At the PBEsol level, a 2D sheet of NiCl2 (nickel chloride) shows a calculated band gap of 0.97 eV. At the PBE level, spinel ZnIn2O4 in Fd-3m (+2% uniaxial strain along [111]) shows a mean electron effective mass of 0.17 m_e. At the HSE06 level, Sr2TiFeO6 in P4/mmm, No. 123 shows a largest spin moment on one atom of 3.408 μB. According to HSE06@PBE, a 2D sheet of PtS2 (platinum disulfide) has an electron affinity of 4.43 eV. At the PBEsol level, orthorhombic-I hafnium oxide in Pbca, No. 61 shows a formation energy of -3.68 eV/atom. Experimentally, HfO2 (monoclinic, P21/c) has a formation enthalpy of -1113 kJ/mol (298 K). According to vdW-DF-C09, In3GaSbBi3 in Pmm2 (+1% uniaxial strain along [100]) has a volume of 28.7 Å³/atom. At the PW91 level, SiO2 in P6222 (remark: doubtful) shows a hole mass (harmonic mean over directions) of 2.672 m_e. At the LDA level, Ti3NbAl2C2 in P-3m1, No. 164 (0% unlike-species pairs, P-3m1 ordering) shows a volume of 13.5 Å³/atom. At the r2SCAN level, a 2D sheet of ordered SnSe0.5Te0.5 (remark: doubtful: the k-points may have missed a band edge, or a crossing of bands) shows an electron affinity of 3.30 eV. At the AM05 level, wurtzite aluminum nitride (biaxially strained by +1.5% in the (0001) plane, cell otherwise fixed) shows a calculated smallest direct gap of 3.711 eV. Measurements on unstrained AlN (wurtzite, P63mc) find a band gap of 6.0 eV (300 K). At the SevenNet-l3i5 (machine-learned potential) level, Cu3Bi2PS6 in P-3m1, No. 164 shows a formation energy of -0.03 eV/atom. At the vdW-DF-cx level, BN (boron nitride) in Fmm2, No. 42 (under uniaxial strain of -2% in the [010] direction) shows an energy relative to the unstrained cell of 0.614 meV/atom and a uniaxial stress, positive in tension of -1.270 GPa. According to PET-OMat-S (machine-learned potential), TiCoNiSi3 in R3m, No. 160 has a formation energy of -0.52 eV/atom. According to r2SCAN, In2GaN3 in Pm, No. 6 has a calculated smallest direct gap of 0.309 eV. According to rev-vdW-DF2, SnGe2SeTe2 in P3m1, No. 156 has a volume of 27.6 Å³/atom. At the PBE+D3(BJ) level, MgMnPCl in R3m, No. 160 (remark: not the ground state) shows a formation energy of -0.72 eV/atom. According to PBEsol, Pb3ZrTi2O9 in Cmm2, No. 35 has a hole mass (harmonic mean over directions) of 0.539 m_e. At the PET-OMAD-S (machine-learned potential) level, ordered SnS0.5Te0.5 in R-3m, No. 166 shows a bulk modulus of 52 GPa. According to PBEsol, GaAl2PAs2 in P3m1 (at 6 GPa) has a lowest optical phonon at the zone centre (negative if imaginary) of 53.79 cm⁻¹ and a mean electronic relative permittivity of 9.771. According to PBE+D3(BJ), MoSSe in Cm, No. 8 (biaxial ε∥ = +0.5%, (100) plane) (remark: doubtful) has a mean electron effective mass of 0.62 m_e. According to PBEsol, ordered PbZr0.5Ti0.5O3 in R3m, No. 160 has a density of 8.097 g/cm³, a mean distance to the nearest neighbour of 2.057 Å, a lattice constant a of 5.707 Å, a lattice constant c of 14.17 Å and a shortest distance from Pb to another atom of 2.460 Å. At the PET-OMat-S (machine-learned potential) level, H2CoSeO5 in C2/c shows a volume of 11.2 Å³/atom. According to GFN1-xTB (tight binding), InGaAlP3 in Cm, No. 8 (biaxial ε∥ = +1.5%, (100) plane) has an energy relative to the unstrained cell of 4.294 meV/atom and a mean in-plane stress, positive in tension of 1.976 GPa. At the LDA level, MnZnTiO4 in Imma, No. 74 (under uniaxial strain of +0.75% in the [001] direction) shows a density of states within about 0.4 eV of the Fermi level of 0.313 states/eV per atom, a spin polarisation near the Fermi level of 43.28 % and a largest spin moment on one atom of 4.459 μB. At the HSE06@PBE level, W2MoO9 in Cmmm, No. 65 (biaxial ε∥ = -1.5%, (001) plane) shows a calculated smallest direct gap of 2.696 eV. At the PET-OMAD-S+D3(BJ) (machine-learned potential) level, GaBNAs in P-6m2, No. 187 shows a lowest optical phonon at the zone centre (negative if imaginary) of -31.86 cm⁻¹. At the WC level, Ruddlesden-Popper strontium orthotitanate in I4/mmm, No. 139 (under 2 GPa pressure) (remark: doubtful) shows a mean electron effective mass of 0.57 m_e. At the LDA level, In2O3 (indium oxide) in C2/m, No. 12 shows a calculated smallest direct gap of 0.607 eV. Measurements on In2O3 (Ia-3) find an optical gap of 3.7 eV (roughly, the onset of strong absorption, above a weak onset, at an unstated temperature). At the PBEsol level, ordered ZnSe0.5Te0.5 in R3m, No. 160 (under uniaxial strain of +1% in the [0001] direction) shows a lattice constant a of 4.134 Å, a lattice constant c of 20.49 Å, a density of 5.540 g/cm³, a mean distance to the nearest neighbour of 2.495 Å, a shortest distance from Se to its first shell of neighbours of 2.447 Å and a longest distance from Se to its first shell of neighbours of 2.504 Å. According to r2SCAN, B2NP in P3m1, No. 156 has a volume of 8.8 Å³/atom. At the LDA level, W3VS8 in Imm2, No. 44 (under uniaxial strain of -0.5% in the [100] direction) shows a density of states within about 0.4 eV of the Fermi level of 0.232 states/eV per atom, an energy relative to the unstrained cell of 0.324 meV/atom and a uniaxial stress, positive in tension of -1.255 GPa. According to PBEsol, ScGaO3 in R3c, No. 161 has a calculated band gap of 3.54 eV.